First-principles data

Compound, Symmetry, System, Method, Remark, Result, experimental value
AgCo2AlTe4, I-42m, -, PBEsol, not the ground state; doubtful: the cell is unstable against strain in DFT, c44 10.57 GPa; Voigt-Reuss-Hill Poisson ratio ν_VRH 0.436, -
epsilon-SnCu₃, Pmmn, +2.4% shear strain between [100] and [010], PBEsol, -, DOS near E_F (about ±0.2 eV) 0.267 states/eV per atom; E(ε) − E(0) 1.661 meV per atom; stress in shear 1.540 GPa, -
Zn₃Pt₁₂Cr, P4/mmm, -1% biaxial strain in the (001) plane, r²SCAN, -, DOS near E_F (about ±0.4 eV) 0.787 states/eV per atom; spin polarisation in the vicinity of the Fermi level 13.28 %; highest spin magnetic moment among all atomic sites 2.998 μ_B; E(ε) − E(0) 2.686 meV per atom; average in-plane stress (σ_xx + σ_yy)/2 (tensile > 0) -3.044 GPa, -
Sn₃Si₆C, Imm2, +0.5% biaxial strain in the (001) plane, PET-OMAD-S (machine-learned potential), -, E(ε) − E(0) 0.412 meV per atom; average in-plane stress (σ_xx + σ_yy)/2 (tensile > 0) 0.596 GPa, -
ZnHg₂Cd₃Te₆, P3m1, +2.4% biaxial strain in the (0001) plane, HSE06, -, "computed direct gap E_g,dir 0.717 eV; E(ε) − E(0) 8.626 meV per atom; average in-plane stress (σ_xx + σ_yy)/2 (tensile > 0) 1.722 GPa", -
CuGe₄Se₅, Immm, -, SevenNet-l3i5 (machine-learned potential), without LO-TO splitting, highest phonon wavenumber at q = 0 (without LO–TO splitting) 176 1/cm, -
WReS2Se2, P-6m2, -, r2SCAN+D3(BJ), -, ρ_calc 8.399 g/cc; mean distance to the closest neighbouring atom 2.457 Å; length of lattice vector a 3.295 Å; c 12.45 Å; mean Re-site bond distance (CN = 6) 2.385 Å, -
Ni₇PdPtMn₃, Pmmm, at 1.5 GPa, PET-OMat-S (machine-learned potential), -, atomic volume 12.1 Å³/atom, -
Pb2SnHg2Se5, R3m, -, SevenNet-l3i5 (machine-learned potential), -, formation enthalpy -0.33 eV/atom, -
CH3GeNO, Pnma, at 2 GPa, HSE06+D3, -, computed band gap 6.52 eV, -
Pb₃Rh₄HfLa₂, P4̄m2, -, BEEF-vdW, -, formation enthalpy -0.44 eV/atom, -
Zr₂HfGeO₈, I4/mmm, -, PBEsol, -, reflectance at 589 nm 17.87 %; optical constant n at 589 nm 2.432; 589 nm extinction coefficient 0.258; optical constant n at 193 nm 2.942; 193 nm extinction coefficient 0.822, -
InCoHf₂, P4/mmm, spins alternating (110) planes, HISS, doubtful: it includes the strain energy of another functional's geometry, E − E(FM start) 155.8 meV per Co atom, -
Mg₃P₂O₈, Cmce, -, PBEsol, -, atomic volume 9.9 Å³/atom, Mg3P2O8 (P21/c): volume 12.18 Å³/atom (diffraction)
ordered Sn₀.₃₇₅Ge₀.₃₁₂₅Si₀.₃₁₂₅, P3m1, +2% biaxial strain in the (0001) plane, PBEsol, -, atomic volume 26.9 Å³/atom, -
RhPbRbF₆, F4̄3m, on the lattice of RbBaRhF6, PBEsol, -, "computed direct gap E_g,dir 1.658 eV", -